First-principles data

We ran HSE12s on InGa5ScSb7 (#160) and found that its calculated energy band gap is 0.71 eV. We ran RS-DDH on Li6OSI2 (#225) and found that its calculated energy band gap is 5.10 eV. When HfZrSe2Te2 (P-3m1) is calculated with SCAN+rVV10, the calculated energy band gap is 0.00 eV. When VNi (P21/m) (+0.8% uniaxial strain along [010]) is calculated with DFT (PBEsol), the calculated energy band gap is 0.00 eV. We ran hybrid DFT (HSE06) on ordered In0.2Ga0.6Al0.2N (#160) (-0.8% biaxial strain in the (0001) plane) and found that its calculated energy band gap is 1.96 eV. We ran optPBE-vdW on Ga2TeSe (P-6m2) (remark: doubtful: the gap is so narrow that the bands may be crossed or inverted) and found that its calculated energy band gap is 0.05 eV. Measurements on GaTe0.5Se0.5 (alloy, monoclinic, C2/m) find a band gap of 1.8 eV (nanostructure, photoluminescence). When BSe (#164) is calculated with PBEsol0, the calculated energy band gap is 3.23 eV. When BeMgSn2P4 (#121) (on the lattice of BeMgSn2As4) is calculated with rVV10, the calculated energy band gap is 0.24 eV. We ran DSH on Cs3Ag2I (P4/mmm) and found that its calculated energy band gap is 0.59 eV. When AlGa3O4 (C2) is calculated with DFT (PBEsol), the calculated energy band gap is 2.14 eV. When MgZn5TeSSe4 (Cm) is calculated with r²SCAN0, the calculated energy band gap is 2.85 eV. When orthorhombic MgSiN2 (Pna21) is calculated with r²SCAN+D3(BJ), the calculated energy band gap is 4.76 eV. Measurements on it find a band gap of 5.6 eV (wurtzite-type superstructure, orthorhombic, powder, X-ray absorption and emission spectroscopy). When Zr4RhGe (I422) is calculated with hybrid DFT (HSE06), the calculated energy band gap is 0.00 eV. We ran revM06 on CaSiTeO6 (#188) (+3% uniaxial strain along [0001]) and found that its calculated energy band gap is 7.51 eV. We ran rMGGAC on ordered In0.25Al0.75P0.75As0.25 (#25) (at 1.5 GPa) (remark: doubtful: the run may have ended in a false, metastable or unconverged electronic or spin state) and found that its calculated energy band gap is 2.05 eV. When ordered Ga0.625Al0.375Te0.125Se0.875 (#156) (-2.25% biaxial strain in the (0001) plane) is calculated with DFT (LDA), the calculated energy band gap is 0.20 eV. When LiAlC (#216) is calculated with revM06, the calculated energy band gap is 2.99 eV. We ran HISS on ZnNiSb2 (P-3m1) and found that its calculated energy band gap is 0.00 eV. We ran GW (G0W0 from r²SCAN) on 2H-YCuO2 (#194) (+0.5% biaxial strain in the (0001) plane) and found that its calculated energy band gap is 3.64 eV. In the lab, unstrained YCuO2 (phase not stated) shows an optical gap of 3.5 eV. We ran DSH on AgC2N3 (Cmcm) and found that its calculated energy band gap is 5.73 eV. We ran DFT (r2SCAN) on Ta5Pt (#12) (+1.5% biaxial strain in the (100) plane, other dimensions held) and found that its calculated energy band gap is 0.00 eV. When zinc-blende ZnSe (#216) (-1.5% uniaxial strain along [111]) is calculated with PBEsol+D3, the calculated energy band gap is 1.04 eV. In the lab, unstrained ZnSe (F-43m) shows a band gap of 2.58 eV (298 K, direct). When VWGe4 (#12) is calculated with HSE12, the calculated energy band gap is 0.00 eV. We ran hybrid DFT (HSE06) on Cs2CaCl4 (I4/mmm) and found that its calculated energy band gap is 6.43 eV. When CaPtBr6 (R-3) is calculated with DFT (PBEsol), the calculated energy band gap is 1.18 eV. We ran vdW-DF-cx on Zn2Al (#65) and found that its calculated energy band gap is 0.00 eV. We ran CAM-B3LYP on AgHg2GaSe4 (#121) and found that its calculated energy band gap is 2.82 eV. We ran BEEF-vdW on In5PSb4 (R3m) and found that its calculated energy band gap is 0.00 eV. We ran DFT (LDA) on CsSbN (C2/m) and found that its calculated energy band gap is 0.00 eV. When Ti2S (P63/mmc) is calculated with HISS, the calculated energy band gap is 0.00 eV. Experiment gives Ti2S (Pnnm) a band gap of 0 eV (metallic, no gap). We ran QSGW on LiGaS2 (#122) (on the lattice of LiInS2) and found that its calculated energy band gap is 4.81 eV. Experiment gives unstrained LiGaS2 (orthorhombic Pna21) a band gap of 4.15 eV (single crystal, optical absorption). When In4SSe (C2/m) (+1% biaxial strain in the (001) plane) is calculated with hybrid DFT (HSE06), the calculated energy band gap is 0.00 eV.